r2SCAN predicts that ZrMnPt2 (I4/mmm, #139) has a DOS near EF (about ±0.2 eV) of 0.539 states/eV per atom, an average Fermi velocity of 4.520 10⁵ m/s, a spin polarization ratio near the Fermi energy of -34.90 % and a maximum spin magnetic moment on a single atom of 4.096 Bohr magnetons.
r2SCANh gives Sb2SeTe2 (Pnma, #62) a calculated maximum gap around the Fermi energy of 0.897 eV and a calculated HOMO-LUMO energy gap ΔEHL of 0.897 eV. Experimentally, Sb2SeTe2 (R-3m) has a band gap of 0.34 eV (296 K, optical transmission).
r2SCAN gives Cs2Br2Cl3F (P3m1, #156) a CsBrF2–CsBrCl2 mixing energy (P63/mmc endmembers as reference) of 14.40 meV atom⁻¹.
HSE06 predicts that the (11-20) surface of Ni2AuSn4 (R-3m) (4.2 Å film) has a calculated energy band gap of 0.00 eV.
r2SCAN predicts that the neutral Pd_Te defect in PdGeTe (P213, #198) (24-atom supercell) has an average outward displacement of the defect's nearest neighbors of -0.155 Å and a max. displacement of host atoms of 0.779 Å.
r2SCAN gives the neutral Vac_Al defect (site 2 of 4) in In2Al4P5Sb (Cm, #8) (36-atom supercell) a calculated maximum gap around the Fermi energy of 0.346 eV and a calculated HOMO-LUMO energy gap ΔEHL of 0.243 eV.
LDA predicts that the (11-20) surface of B4P3As (P3m1) (8.1 Å film) has an EA of 4.79 eV.
PBEsol gives the neutral Cu_La defect in LaCu2GeSi (I4mm, #107) (25-atom cell, μi = μi(pure element)) an E_f of 4.92 eV.
LDA predicts that the Bi_Pb defect (site 1 of 2) in Pb2ZrNbO6 (R3m, #160) (1-in-8 replacement) (remark: doubtful: a missing or small moment may come from starting with too little spin, or none) has a DOS near EF (about ±0.4 eV) of 0.171 states/eV per atom.
r2SCAN-L predicts that the Sb_Mg defect (site 1 of 2) in ordered Mg0.75Cd0.25O (Pmn21, #31) (1-in-12 replacement) (remark: doubtful: it includes the strain energy of another functional's geometry) has a substitution energy of 5.56 eV.
PBEsol predicts that the (1 1 0) facet of V5MoMn4 (P4/mmm, #123) (film 8.1 angstroms in thickness) has a vacuum work function of 4.79 eV.
r2SCAN gives the (100) surface of U2Co2Al (P4/mbm) (3.5 Å film) (remark: doubtful) a DOS near EF (about ±0.2 eV) of 0.500 states/eV per atom, a spin polarization ratio near the Fermi energy of 20.28 % and a maximum spin magnetic moment on a single atom of 2.027 Bohr magnetons.
MS1 predicts that the (11-20) surface of RbGaPH (P3m1) (7.9 Å film) has an ionisation energy of 3.58 eV.
optB88-vdW gives the (1 0 0) facet of PtNi3 (I4/mmm, #139) (film 7.2 angstroms in thickness) a vacuum work function of 5.06 eV.
DD-PBE0 predicts that the neutral Vac_Ga defect (site 1 of 6) in Ga6P3As2Sb (Pmm2, #25) (24-atom supercell) has a calculated maximum gap around the Fermi energy of 0.631 eV and a calculated HOMO-LUMO energy gap ΔEHL of 0.000 eV.
r2SCAN-L predicts that the neutral Vac_Mn defect in Ba2IrMnO6 (Fm-3m, #225) (40-atom supercell) has a maximum spin magnetic moment on a single atom of 3.242 Bohr magnetons.